DFT results

Within DFT-r2SCAN, Ba3CoO6 (C2/m) is found to have a volume per atom of 16 Å3/atom. Within DFT-HSE06, ZrVCu (Imma, no. 74) (remark: doubtful: it includes the strain energy of another functional's geometry) is found to have an E_f of 0.1 eV/atom. Cu₄ZrS₄ (I-42m, no. 121) (+1.6% equibiaxial strain in (110)) was studied in DFT-HSE06, where its computed lowest direct bandgap equals 2.912 eV. Within r²SCAN+D3(BJ)-ATM, Hg₂Zn₂SeS₃ (C2, no. 5) is found to have an E_f of -0.6 eV/atom. Ca₂NF (R-3m, no. 166) was studied in DD-r²SCANH, where its computed lowest direct bandgap equals 4.010 eV. In₃SbSe₂ (I4/mmm, no. 139) was studied in r²SCAN-L, where its volume per atom equals 26 Å3/atom. Within DFT-PBEsol, BaSe2S (P-421m) (-2% uniaxial strain along [100]) is found to have a softest optical mode frequency at q = 0 (negative if unstable) of 63.96 cm^-1. YScO₃ (P6₃/mmc, no. 194) was studied in DFT-r2SCAN, where its volume per atom equals 14 Å3/atom. ZrIrZnIn (F-43m, no. 216) ([110] axis strained uniaxially by -1%) was studied in DFT-HSE06, where its E_strained − E_unstrained equals 0.247 meV/atom and its σ (uniaxial, tension positive) equals -0.458 GPa. Within LAK, Li₂TlPO₄ (I-42m, no. 121) is found to have a volume per atom of 13 Å3/atom. GaAgTe₄ (P2/m, no. 10) (external pressure of 1 GPa) was studied in DFT-r2SCAN (remark: without LO-TO splitting), where its highest-frequency Γ mode without LO–TO splitting equals 176 cm^-1. Within r²SCAN-L, HfNb₃C₂N₂ (P3m1, no. 156) (remark: doubtful: it includes the strain energy of another functional's geometry) is found to have an E_f of -0.8 eV/atom. Within SevenNet-l3i5 (machine-learned potential), Sr2SiO4 (I4/mmm) (remark: without LO-TO splitting) is found to have a highest-frequency Γ mode without LO–TO splitting of 579 cm^-1. Within LAK, Ag₂ZnSnS₃Se (Cm, no. 8) is found to have an E_f of -0.6 eV/atom. In₂Ga₃P₂Sb₃ (R3m, no. 160) (at the lattice parameters of In₂Ga₃P₂As₃) was studied in DFT-PBEsol, where its mean density of states in a window of roughly ±0.2 eV centred on EF equals 0.095 states/eV per atom. 1T-HfSe2 (P-3m1) (at 2 GPa) was studied in r²SCAN+D3(BJ), where its relative change in volume ΔV/V0 equals -5.195 %. Within DFT-r2SCAN, TaPt₂ (Immm, no. 71) is found to have an electron-phonon coupling parameter of 0.469 and an electron mean free path (EMFP) at 300 K of 8.356 nm. MnPd2Cu (Fm-3m) was studied in PBEsol+SOC, where its magnetic moment per atom equals 1.1 μ_B/atom. CsHS (P2₁/m, no. 11) (-1% equibiaxial strain in (010)) was studied in DFT-r2SCAN, where its softest optical mode frequency at q = 0 (negative if unstable) equals 20.86 cm^-1, its ε∞ (isotropic average) equals 2.708 and its long-wavelength refractive index n∞ averaged over polarisation directions equals 1.646. Within DFT-r2SCAN, PbHgSTe (Pmm2, no. 25) (at the lattice parameters of CdHgSTe) is found to have a softest optical mode frequency at q = 0 (negative if unstable) of -73.83 cm^-1. In experiments on ScNbO4 (P2/c), the optical gap is 4.8 eV (from a fit with excitons, not a Tauc plot, at room temperature, by diffuse reflectance, on a powder). Within RS-DDH, ScNbO₄ (C2/c, no. 15) (at the lattice parameters of LuNbO₄) is found to have a computed E_gap of 5.2 eV. In₂SnBi₂ (C2/m, no. 12) was studied in rev-vdW-DF2 (remark: doubtful), where its mean density of states in a window of roughly ±0.2 eV centred on EF equals 0.511 states/eV per atom. Within DFT-HSE06, TiVAl6 (P4/mmm) is found to have a computed E_gap of 0.0 eV. Within MGGAC, orthorhombic RuB₂ (+1% equibiaxial strain in (010)) is found to have a mean density of states in a window of roughly ±0.2 eV centred on EF of 0.189 states/eV per atom. Measurements on CdO (Fm-3m) find a volume of 12.95 Å³/atom (diffraction). Within PET-OMAD-S (machine-learned potential), CdO (P6₃/m, no. 176) is found to have a volume per atom of 19 Å3/atom. SrPdIrGe₂ (I-4m2, no. 119) was studied in PET-OMat-S (machine-learned potential), where its Hill-averaged shear modulus GH equals 23.74 GPa, its Hill Young's modulus EH equals 64.06 GPa, its elastic constant C11 equals 124.3 GPa, its elastic constant C12 equals 24.69 GPa, its elastic constant C13 equals 59.64 GPa and its elastic constant C33 equals 102.1 GPa. Within rMS-RPBEl, Ag₃NbSe₄ (P-43m, no. 215) is found to have a volume per atom of 30 Å3/atom. Within HSE12, MgZn₂Cd₃Se₃Te₃ (Cm, no. 8) (remark: doubtful: it includes the strain energy of another functional's geometry) is found to have a mixing energy relative to MgCdSeTe and ZnCdSeTe in the R3m structure of -0.147 meV/atom. Nb₈Ag (I4/mmm, no. 139) was studied in PET-OMat-S (machine-learned potential), where its softest optical mode frequency at q = 0 (negative if unstable) equals 98.83 cm^-1. Within PET-MAD-S 1.6 (machine-learned potential), Ag₂In₂Zr₂Te₅Se (Pm, no. 6) is found to have a Hill-averaged shear modulus GH of 12.94 GPa, a Hill Young's modulus EH of 33.54 GPa, a highest zone-center phonon frequency of the computed cell of 209.3 cm^-1, a mixing energy relative to AgInZrTe₃ and AgInZrSe₃ in the P21/m structure of 2.865 meV/atom, a Hill-averaged Poisson ratio of 0.296 and a vL (polycrystal) of 2.640 km/s. Cs₂AuAs (Cmcm, no. 63) (external pressure of 8 GPa) was studied in MACE-MPA-0 (machine-learned potential), where its volume per atom equals 29 Å3/atom. CaSb₂S₃O (Cm, no. 8) was studied in DFT-r2SCAN, where its crystallographic density Dx equals 3.720 g cm⁻³, its mean distance to the closest neighbouring atom equals 2.325 angstrom, its cell parameter a equals 12.34 angstrom, its unit-cell parameter b equals 3.848 angstrom, its cell length c equals 8.573 angstrom and its lattice parameter β (conventional cell) equals 119.7 deg.